Simulation summary

## rhombohedral Eu2SrP2O8 (space group R-3m, rhombohedral)
PBEsol results
density: 5.952 g/cm³
mean distance to the nearest neighbour: 1.761 Å
lattice constant a: 5.353 Å
lattice constant c: 19.61 Å
mean distance from the Eu site to its 10 nearest neighbours: 2.667 Å

## α-tin(II) sulfide (space group Pnma, orthorhombic), (100) biaxial strain, ε = +3%
rev-vdW-DF2 results
energy relative to the unstrained cell: 10.29 meV/atom
mean in-plane stress, positive in tension: 2.134 GPa

## tetragonal tin monophosphide, (001) biaxial strain, ε = -1%
PET-MAD-S 1.6 (machine-learned potential) results
energy relative to the unstrained cell: 2.789 meV/atom
mean in-plane stress, positive in tension: -2.041 GPa

## rhombohedral Nb5CN4 (space group R-3m, rhombohedral)
PBEsol results
formation energy: -1.1 eV per atom

## rhombohedral In3ScO6 (indium scandium oxide) (space group R3, rhombohedral), (0001) biaxial strain, ε = -1%
PET-MAD-S 1.6 (machine-learned potential) results
energy relative to the unstrained cell: 2.731 meV/atom
mean in-plane stress, positive in tension: -3.535 GPa

## trigonal InGa3Se4 (indium gallium selenide) (space group P3m1, trigonal)
PBE0 results
calculated smallest direct gap: 2.052 eV

## orthorhombic Pt2GeSi (space group Pmn2_1, orthorhombic)
PBE results
density of states within about 0.2 eV of the Fermi level: 0.246 states/eV per atom

## tetragonal Rb2Sn2O5 (rubidium tin oxide) (space group P4/mmm, tetragonal), ε_[100] = -1.2%, uniaxial
PBE results
lattice constant c: 9.332 Å
density: 5.366 g/cm³
mean distance to the nearest neighbour: 2.236 Å
shortest distance from Sn to its first shell of neighbours: 2.028 Å
longest distance from Sn to its first shell of neighbours: 2.069 Å
mean transverse strain: 0.505 %

## Ge3S2Te3Se, sheet
PW91 results
density of states within about 0.2 eV of the Fermi level: 0.468 states/eV per atom

## monoclinic HfO2 (space group P21/c)
optB88-vdW results
hole mass (harmonic mean over directions): 2.223 m_e

## rhombohedral Cd2SSe (space group R3m, rhombohedral), (0001) biaxial strain, ε = +0.5%
Stillinger-Weber (force field) results
energy relative to the unstrained cell: 0.511 meV/atom
mean in-plane stress, positive in tension: 0.620 GPa

## rhombohedral AuBiPI (space group R3m, rhombohedral)
PET-OMat-S (machine-learned potential) results
remark: doubtful: it relaxed to a cell whose proportions differ from the given one's by over 8%
bulk modulus: 20 GPa

## orthorhombic W3MoSe6Te2 (space group Pmm2, orthorhombic), ε_[001] = +1%, uniaxial
PBE+D3(BJ) results
lattice constant a: 3.331 Å
lattice constant b: 13.06 Å
lattice constant c: 5.827 Å
density: 9.017 g/cm³
mean distance to the nearest neighbour: 2.568 Å
shortest distance from W to its first shell of neighbours: 2.535 Å

## layered hexagonal aluminium nitride
PBEsol results
remark: without LO-TO splitting
highest zone-center phonon frequency: 690 cm⁻¹
experimental value: AlN (F-43m): highest zone-centre phonon 646 cm⁻¹ (film, infrared spectroscopic ellipsometry)

## hexagonal TaMo3As4 (tantalum molybdenum arsenide) (space group P-6m2, hexagonal)
PBEsol results
formation energy: -0.4 eV per atom

## trigonal InAl2N3 (indium aluminum nitride) (space group P3m1, trigonal), (0001) biaxial strain, ε = -4.5%
PBEsol results
lattice constant a: 3.084 Å
lattice constant c: 8.187 Å
density: 5.192 g/cm³
mean distance to the nearest neighbour: 1.899 Å
shortest distance from In to its first shell of neighbours: 2.056 Å
longest distance from In to its first shell of neighbours: 2.147 Å

## CrMnAs2 (space group Pmc21)
PBEsol results
calculated band gap: 0.0 eV

## tetragonal Co-Rh-Al compound CoRh4Al5 (space group P4/m, tetragonal)
PET-OMat-S (machine-learned potential) results
remark: without LO-TO splitting
highest zone-center phonon frequency: 378 cm⁻¹

## kesterite copper zinc tin selenide, (001) biaxial strain, ε = +0.75%
PET-OMAD-S+D3(BJ) (machine-learned potential) results
energy relative to the unstrained cell: 0.461 meV/atom
mean in-plane stress, positive in tension: 0.454 GPa

## sinoite (disilicon dinitride oxide)
GW (G₀W₀@PBEsol) results
calculated smallest direct gap: 7.069 eV

## hexagonal TaNbN2 (tantalum niobium nitride) (space group P-6m2, hexagonal), ε_[11-20] = +1.5%, uniaxial
PET-OMat-S (machine-learned potential) results
energy relative to the unstrained cell: 3.951 meV/atom
uniaxial stress, positive in tension: 7.652 GPa

## HfVS4 (hafnium vanadium sulfide), sheet, biaxial in-plane strain ε = +2%
MS2 results
density of states within about 0.2 eV of the Fermi level: 0.222 states/eV per atom
spin polarisation near the Fermi level: 90.70 %
largest spin moment on one atom: 1.086 μB

## PtSn3P2 (space group P1), -1.6% biaxial strain in the (001) plane
PBEsol results
density of states within about 0.4 eV of the Fermi level: 0.169 states/eV per atom
energy relative to the unstrained cell: 5.204 meV/atom
mean in-plane stress, positive in tension: -2.371 GPa

## orthorhombic La-Zn-Pt compound LaZn2Pt3 (space group Cmmm, orthorhombic), under uniaxial strain of +1.6% in the [010] direction, other dimensions fixed
PBEsol results
energy relative to the unstrained cell: 2.544 meV/atom
uniaxial stress, positive in tension: 2.960 GPa

## tetragonal Cs2Tl2BrCl5 (space group I4mm, tetragonal), ε_[100] = -2.4%, uniaxial
PBEsol results
lattice constant c: 11.34 Å
density: 4.503 g/cm³
mean distance to the nearest neighbour: 2.873 Å
shortest distance from Tl to its first shell of neighbours: 2.602 Å
longest distance from Tl to its first shell of neighbours: 3.084 Å
mean transverse strain: 0.948 %

## shandite-type Ni3Sn2S2 (space group R-3m), at 15 GPa
PBEsol results
lattice constant a: 5.158 Å
lattice constant c: 12.73 Å
density: 8.116 g/cm³
mean distance to the nearest neighbour: 2.273 Å
shortest distance from S to its first shell of neighbours: 2.149 Å
longest distance from S to its first shell of neighbours: 2.149 Å
experimental value: Ni3Sn2S2 (R-3m) at ambient pressure: a = 5.461, c = 13.188 Å; Ni3Sn2S2 (rhombohedral, R-3m) at ambient pressure: density 6.97 g/cm³ (calculated from X-ray cell)

## trigonal Cu6TeSe5 (space group P3m1, trigonal), (0001) biaxial strain, ε = +2%
PBE results
calculated band gap: 0.0 eV

## B1 silver(I) chloride, fixed NaCl cell
PBE results
mean distance to the nearest neighbour: 2.847 Å
mean distance from the Ag site to its 6 nearest neighbours: 2.847 Å

## hexagonal LaOs3Si2 (lanthanum osmium silicide) (space group P6/mmm, hexagonal)
PBEsol results
lattice constant a: 5.565 Å
lattice constant c: 3.723 Å
density: 12.74 g/cm³
mean distance to the nearest neighbour: 2.584 Å

## alpha-sodium metaaluminate, under uniaxial strain of +1% in the [1-100] direction, other dimensions fixed
PBE results
calculated smallest direct gap: 4.675 eV

## hexagonal La2O3 (space group P-3m1), +1% uniaxial strain along [1-100]
r2SCAN+D3(BJ)-ATM results
remark: doubtful
mean electron effective mass: 1.36 electron masses

## hexagonal WMoTe4 (tungsten molybdenum telluride) (space group P-6m2, hexagonal)
optB88-vdW results
elastic constant C33: 41.47 GPa
elastic constant C44: 13.29 GPa
Poisson's ratio (Hill average): 0.226